Compound	Symmetry	Case	Theory	Computed bandgap [eV]	lab value
K2Be3S4	P-4m2	-	DFT-r2SCAN	2.84	-
Tl2PdF4	P4/mmm	-	DFT-r2SCAN	1.67	-
Gd2Ru2Al	Cmce	-	DFT-r2SCAN	0.00	-
Ba2Ir3PtSn4	P4/nmm	no spin	DFT-PBE	0.00	-
BaBr2·2H2O	C2/c	-	DFT-r2SCAN	5.16	-
CsYS2	R-3m	-	DFT-r2SCAN	2.56	-
orthorhombic dicalcium silicide	-	-	DD-r²SCANH	0.82	band gap = 0.9 eV (298 K, from conductivity slope or optical absorption edge, not stated which)
LuBi2O4I	P4/mmm	-	DFT-HSE06	2.22	-
TaReO6	P2_1	-	DFT-HSE06	2.48	-
BaSrTe2	R-3m	-	G0W0 with spin-orbit coupling	2.82	-
half-Heusler MgNiSb	F-43m	-	DFT-r2SCAN	0.00	-
ZnAl2S4	Fd-3m	start: r²SCAN	GW (G0W0@r²SCAN)	3.97	band gap = 3.5 eV (single crystal, 300 K, optical absorption edge)
WMoO6	Pmn2_1	-	DFT-HSE06	2.65	-
Pb2Ti7SnO20	P2/c	-	DFT-HSE06	3.44	-
Ge5O6F8	C2/m	-	r²SCAN+rVV10	3.41	-
alpha-germanium selenide	-	-	r²SCAN+D4	0.15	band gap = 1.13 eV (single crystal, room-temperature absorption)
Ba3P4	Fdd2	-	r²SCAN+rVV10	0.65	-
CsRhPtPb2	Cccm	-	DFT-PBE	0.00	-
ZnSnF6 (zinc hexafluorostannate)	R-3	-	DFT-HSE06	6.35	-
BaRh	Cmcm	-	DFT-PBE	0.00	-
Cs2Pt3Ge2Si2	I222	-	DFT-HSE06	0.00	-
GaAlO3	R3c	-	DFT-HSE06	5.88	GaAlO3 (alloy, R-3c): band gap = 6.45 eV (film, XPS energy-loss onset)
CsCl-type ScAu	-	-	DFT-r2SCAN	0.00	band gap = 0 eV (CsCl type, a metal, no gap)
Zr3Sn8O22	C2/m	-	DFT-r2SCAN	3.06	-
Rb4In2O3	C2/m	-	DFT-HSE06	1.11	-
Cs3S5	P1	-	DFT-HSE06	2.46	-
BaOs2AsP	P4/mmm	-	DFT-r2SCAN	0.00	-
GaAl3O6	Cm	-	DFT-HSE06	5.71	GaAl3O6 (alloy, R-3c): band gap = 7.88 eV (film, XPS energy-loss onset)
K2LiBi	P6_3/mmc	-	HSE06+D3	0.78	-
Ca2BiF	P2_1/c	-	DFT-HSE06	1.56	-
CuTaO3	R-3c	-	DFT-HSE06	2.11	band gap = 2.23 eV (powder, diffuse reflectance)
Ag2S	Cmcm	-	DFT-HSE06	1.68	Ag2S (P21/c): band gap = 1.03 eV